MS-B86bl run on tetragonal Ga2ZnMgBa [I-4m2], -1% uniaxial strain along [110] finished: electronic DOS in a window of about ±0.2 eV centered on the Fermi energy = 0.438 states/eV per atom
GGA-PBEsol run on Li6AsO5I [F-43m] (remark: doubtful) finished: harmonic average of the effective mass of holes over crystal directions = 2.558 m_e
PET-OMAD-S (machine-learned potential) run on monoclinic In3Ag3TeSe5 [Cm] finished: mean atomic volume = 22.4 Å3/atom
r²SCAN run on tetragonal PbHgCuAgTe4 [I-4], on the lattice of AgCuHgGeTe4 finished: avg. NN distance rNN = 2.604 Å, mean bond length between the Pb site and its 4 nearest neighbours = 2.858 Å
r²SCAN run on RuGe2 [C2/m], +1% uniaxial strain along [100] finished: min. optical phonon freq. at Γ (imag. as negative) = 122.8 cm⁻¹
GGA-PBEsol run on HfAgZnIn [P4mm] finished: K0 = 107 GPa
rev-vdW-DF2 run on rhombohedral CaSrRbO6I [R3], at 10 GPa finished: mean atomic volume = 14.9 Å3/atom
AM05 run on hexagonal InCuY [P6_3/mmc], on the lattice of ScCuIn finished: electronic DOS in a window of about ±0.2 eV centered on the Fermi energy = 0.613 states/eV per atom
GGA-PBEsol run on tetragonal GaTiAs [P4/nmm] finished: electronic DOS in a window of about ±0.2 eV centered on the Fermi energy = 0.651 states/eV per atom, orientationally averaged unscreened plasma frequency = 5.154 eV, ωp (basal plane) = 5.360 eV, free-carrier plasma energy in the c direction = 4.714 eV, direction-averaged ρλ = 9.691 10⁻¹⁶ Ω m², (ρλ)_ab = 9.220 10⁻¹⁶ Ω m²
optB88-vdW run on BaSrNi2Ru2Ge4 [C222] (remark: doubtful: it includes the strain energy of another functional's geometry) finished: ΔHf = -0.48 eV per atom
optB88-vdW run on WMo2Se2Te4 [P3m1], +1% biaxial strain in the (0001) plane finished: mean atomic volume = 26.3 Å3/atom
DFT-LDA run on Bi2OS2 [Ibam], +3% shear strain between [100] and [001] finished: calculated minimum direct band gap = 1.275 eV [experiment: Bi2OS2 (P4/nmm): optical gap = 0.99 eV (from a Tauc plot that assumes a direct transition, at an unstated temperature, by diffuse reflectance, on a powder)]
r²SCAN run on rhombohedral HfGa2MgO6 [R3] finished: conduction-band effective mass = 0.38 m_e
GGA-PBEsol run on tetragonal CrRb2Cl4 [I4/mmm] finished: electronic DOS in a window of about ±0.2 eV centered on the Fermi energy = 0.126 states/eV per atom, spin polarization near the Fermi level = 100 %, maximum atom-resolved spin moment = 3.530 μB [experiment: ordered moment = 3.8 μB (K2NiF4 type, for Cr, 4.3 K, neutron scattering)]
GGA-PBEsol run on trigonal Sn2TiHfC4 [P3m1] finished: mean atomic volume = 15.1 Å3/atom
r2SCAN0 run on cubic AlCoMnTa [F-43m] finished: calculated minimum direct band gap = 2.578 eV
GGA-PBEsol run on rhombohedral RhKSe2 [R-3m] finished: harmonic average of the effective mass of holes over crystal directions = 1.133 m_e, polycrystalline shear modulus in the Voigt-Reuss-Hill approximation = 30.97 GPa, isotropic Young's modulus in the Voigt–Reuss–Hill (VRH) scheme = 78.92 GPa, second-order elastic constant C11 = 129.7 GPa, second-order elastic constant C12 = 40.14 GPa
SG4 run on tetragonal RbNa2PS4 [I-42m] finished: conduction-band effective mass = 0.74 m_e
PET-OMat-S (machine-learned potential) run on tetragonal PtBaTe [I4_1md] finished: K0 = 56 GPa
HSE06+D3 run on orthorhombic ZnSn3O4 [Amm2], -3% biaxial strain in the (001) plane, other dimensions held finished: avg. NN distance rNN = 2.066 Å, min. Zn–1NN distance = 1.972 Å, longest Zn bond length in the first coordination shell = 2.009 Å
PET-MAD-S 1.6 (machine-learned potential) run on rhombohedral W2NbTaC3 [R3m] finished: second-order elastic constant C44 = 99.56 GPa, ν_VRH = 0.318, polycrystalline longitudinal sound velocity = 5.640 km s⁻¹, transverse acoustic velocity vT in polycrystalline form = 2.917 km s⁻¹, Debye temperature derived from elastic moduli = 427.1 K
PET-OMAD-S (machine-learned potential) run on monoclinic PbZn2SrTeSe3 [Pm] finished: K0 = 42 GPa
HSE run on tetragonal LuMg2Sr [P4/mmm] finished: calculated bandgap energy = 0.00 eV
HSE run on NiAs-type AlAs [P63/mmc], -2.4% biaxial strain in the (0001) plane finished: mean atomic volume = 17.4 Å3/atom [experiment: unstrained AlAs (F-43m): volume = 22.67 Å³/atom (diffraction)]